According to r2SCAN meta-GGA, Be1 C1 Li2 in P4/nmm has a ΔE$_{f}$ of 0.18 eV/atom. According to r2SCAN meta-GGA, Al1 B2 Ir4 Rh1 Sc2 in P4/mbm has a ΔE$_{f}$ of -1.01 eV/atom. According to PBEsol+U+V, As2 Co4 O11 in P-1 (element: Co) has a mean linear-response U of 7.87 eV, an average intersite interaction V with the ligands from linear-response theory of 1.21 eV and a d-orbital contribution to the valence band maximum from PBEsol+U+V of 8 %. At the r2SCAN meta-GGA level, Na3ZnO(PO4) in P21/c shows a density of 3.13 g cm⁻³, an E$_{hull}$ (compound itself excluded from the hull) of 46 meV atom⁻¹ and an energy of cohesion of 4.41 eV/atom. At the r2SCAN meta-GGA level, Ti2Bi in I4/mmm (no spin) shows a density of 8.26 g cm⁻³, an energy of cohesion of 4.08 eV/atom and a DOS(E$_{F}$) of 1.051 per eV per atom. At the r2SCAN+rVV10 level, LaYSeS2 in Cmc21 shows a ΔE$_{f}$ of -2.44 eV/atom. At the HSE06 hybrid DFT level, Cs1 In2 Te4 Tl1 in I422 shows a computed minimum direct band gap of 2.31 eV. According to DFT (PBE), Cu2 Gd4 S7 in C2/m has a maximum atomic magnetic moment μ$_{max}$ of 6.86 μB, a volume magnetization μ$_{0M}$ of 0.00 T and a ferromagnetic stabilization energy relative to the lowest competing magnetic order of -5 meV per magnetic atom. At the r2SCAN meta-GGA level, Fe2 H6 N2 S3 in R32 shows a density of 2.08 g cm⁻³ and an energy of cohesion of 3.63 eV/atom. At the r2SCAN meta-GGA level, Cu2 K1 Se4 Ta1 in Ama2 shows an ion-clamped dielectric constant (r²SCAN) of 5.57. According to r2SCAN meta-GGA, C2 Mo1 Nb1 in R-3m has a V/N of 10.8 Å^3/atom. At the DFT (PBE) level, V2AlB6 in C2/m shows a computed E$_{g}$ of 0.00 eV. According to r2SCAN+U, F6 Mo1 Tc1 in P4/mmm has a density of 3.79 g cm⁻³. According to G₀W₀@r2SCAN, before the exciton, ilmenite sodium niobate has a one-shot GW bandgap before subtracting the exciton binding energy of 6.28 eV. According to r2SCAN meta-GGA, Bi1 O4 Y1 in P2/c has a net magnetic moment μ of 0.00 μB/atom. According to HSE06 hybrid DFT, Tl2ZnSiTe4 in I-42m has a computed minimum direct band gap of 1.00 eV. According to HSE06 hybrid DFT, BiOF in Ccc2 has a V/N of 31.2 Å^3/atom. Measurements on BiOF (P4/nmm) find a volume of 14.66 Å³/atom (diffraction). At the r2SCAN+rVV10 level, Be1 Bi1 Cl1 O2 in C222$_{1}$ shows a computed minimum direct band gap of 3.44 eV. At the r2SCAN+U level, K2 Mn5 O10 in C2/m shows a net magnetic moment μ of 1.00 μB/atom. According to r2SCAN meta-GGA, Ge1 La1 Pt1 Rh1 Si1 in P4/nmm has a V/N of 18.4 Å^3/atom. According to r2SCAN+U, Ba1 Fe2 O8 P2 in P1 has a V/N of 12.4 Å^3/atom. According to r2SCAN+rVV10, NiC3Bi in R-3m (remark: the magnetic order is undecided) has a maximum atomic magnetic moment μ$_{max}$ of 0.26 μB, a volume magnetization μ$_{0M}$ of 0.04 T, an absolute spin polarisation at the Fermi level of 36 % and a ferromagnetic stabilization energy relative to the lowest competing magnetic order of 0.0 meV per magnetic atom. At the r2SCAN meta-GGA level, As2 Pt1 Y2 in P6$_{3}$/mmc shows a net magnetic moment μ of 0.00 μB/atom. According to r2SCAN meta-GGA, Mg1 Ni1 Sb2 Sc1 in R3m has a V/N of 21.5 Å^3/atom. According to DFT (PBE), Mn1 Ni8 Sb1 in P4/m has a maximum atomic magnetic moment μ$_{max}$ of 3.14 μB, a volume magnetization μ$_{0M}$ of 0.00 T, an absolute spin polarisation at the Fermi level of 0.0 % and a ferromagnetic stabilization energy relative to the lowest competing magnetic order of -24 meV per magnetic atom. At the r2SCAN+U level, Mn3 O12 Sr5 in R-3 shows a maximum atomic magnetic moment μ$_{max}$ of 2.53 μB, a volume magnetization μ$_{0M}$ of 0.29 T, an absolute spin polarisation at the Fermi level of 97 % and a ferromagnetic stabilization energy relative to the lowest competing magnetic order of 4 meV per magnetic atom. At the r2SCAN meta-GGA level, Ge3 Ir1 Ni3 Sb1 in Pm shows a bulk modulus B$_{0}$ of 142 GPa. At the r2SCAN+U level, Co1 Cr5 O9 in P-1 shows a maximum atomic magnetic moment μ$_{max}$ of 2.39 μB, a volume magnetization μ$_{0M}$ of 0.00 T and a ferromagnetic stabilization energy relative to the lowest competing magnetic order of -39 meV per magnetic atom. At the r2SCAN+U+rVV10 level, Co3 Cr1 I8 in C2/c shows a maximum atomic magnetic moment μ$_{max}$ of 3.72 μB, a volume magnetization μ$_{0M}$ of 0.00 T and a ferromagnetic stabilization energy relative to the lowest competing magnetic order of -12 meV per magnetic atom. At the r2SCAN+rVV10 level, Cs1 O2 Tl1 in Pbca shows a ΔE$_{f}$ of -1.14 eV/atom. According to r2SCAN+rVV10, Cd1 I4 Mg1 in Cm has a computed minimum direct band gap of 2.98 eV. According to r2SCAN+rVV10, Cs2LiGdCl6 in Fm-3m has a density of 3.76 g cm⁻³, an E$_{hull}$ (compound itself excluded from the hull) of -27 meV atom⁻¹ and an energy of cohesion of 4.05 eV/atom.